DFT results

- Sc2SeO6 (P212121): r2SCAN calculated band gap 3.52 eV
- PtSi3P2 (P1): r2SCAN lattice thermal conductivity along a at 300 K by the Boltzmann equation in r2SCAN 27.30 W/(m K), lattice thermal conductivity along b at 300 K by the Boltzmann equation in r2SCAN 29.86 W/(m K), lattice thermal conductivity along c at 300 K by the Boltzmann equation in r2SCAN 27.58 W/(m K), free path beyond which half of the heat is carried at 300 K by the Boltzmann equation in r2SCAN 399.0 nm, mean lattice thermal conductivity with one isotope of each element at 300 K by the Boltzmann equation in r2SCAN 28.56 W/(m K), share of the heat-carrying phonons' scattering that is by four-phonon collisions at 300 K by the Boltzmann equation in r2SCAN 2.2 %
- Sb8Se3 (R-3m): r2SCAN+rVV10 volume 29.2 Å³ per atom
- CsI2F (P4/mmm), (201) surface: r2SCAN+rVV10 surface energy 0.21 J/m²
- Li5BiS4 (P2/m), temperature: 300: Boltzmann equation in r2SCAN mean width of the phonons, as a share of their frequency, at 300 K by the Boltzmann equation in r2SCAN 50.57 %
- stannite Cu2HgSnTe4, (213) slab: r2SCAN+rVV10 surface energy 0.48 J/m²
- Cu3MgFe2O8 (C2/m), temperature: 300, grain: 20, mass of: Mg, mass: 300.0: Boltzmann equation in r2SCAN+U, with Mg's mass set to 300 (remark: without scattering by electrons or spins) mean lattice thermal conductivity at 300 K by the Boltzmann equation in r2SCAN+U, with one element's mass changed 11.58 W/(m K), lattice thermal conductivity in its best direction at 300 K by the Boltzmann equation in r2SCAN+U, with one element's mass changed 12.45 W/(m K), lattice thermal conductivity in its worst direction at 300 K by the Boltzmann equation in r2SCAN+U, with one element's mass changed 10.23 W/(m K), ratio of the best direction's lattice thermal conductivity to the worst's at 300 K by the Boltzmann equation in r2SCAN+U, with one element's mass changed 1.22, mean lattice thermal conductivity with one isotope of each element at 300 K by the Boltzmann equation in r2SCAN+U, with one element's mass changed 12.29 W/(m K), lattice thermal conductivity along a at 300 K by the Boltzmann equation in r2SCAN+U, with one element's mass changed 10.23 W/(m K)
- ZrMn4Al8 (I4/mmm): r2SCAN, with independent particles film's extinction coefficient k at 193 nm 2.68, film's refractive index n at 193 nm 1.56, thickness for an optical density of 3 at 193 nm 40 nm
- InGeSe (R-3m), temperature: 600, bands: hse06, carriers: holes, doping: 19: AMSET without the carriers' screening of phonons (r2SCAN's bands fitted to HSE06's, with spin-orbit coupling) share of polar phonons in the pure crystal's scattering of holes at 600 K 82 %, rate at which polar phonons scatter holes in the pure crystal at 600 K 64.1 per ps, conductivity with 10¹⁹ holes per cm³ at 600 K by AMSET 77 S/cm, Seebeck coefficient with 10¹⁹ holes per cm³ at 600 K by AMSET 312 μV/K
- zircon-type TmPO4: r2SCAN+rVV10 energy of formation -3.41 eV per atom [lab value: formation enthalpy = -1965 kJ/mol (powder, 298.15 K, oxide-melt solution calorimetry)]
- TiS3 (P21/m): r2SCAN+D4 energy of formation -1.16 eV per atom
- ScInS3 (Fddd), temperature: 300: Boltzmann equation in PET-MAD, on a structure that the potential relaxed and DFT didn't mean lattice thermal conductivity at 300 K by the Boltzmann equation in a learned potential 1.24 W/(m K), lattice thermal conductivity in its best direction at 300 K by the Boltzmann equation in a learned potential 1.44 W/(m K), lattice thermal conductivity in its worst direction at 300 K by the Boltzmann equation in a learned potential 0.97 W/(m K), ratio of the best direction's lattice thermal conductivity to the worst's at 300 K by the Boltzmann equation in a learned potential 1.49, mean lattice thermal conductivity with one isotope of each element at 300 K by the Boltzmann equation in a learned potential 1.24 W/(m K), mean width of the phonons, as a share of their frequency, at 300 K by the Boltzmann equation in a learned potential 5.45 %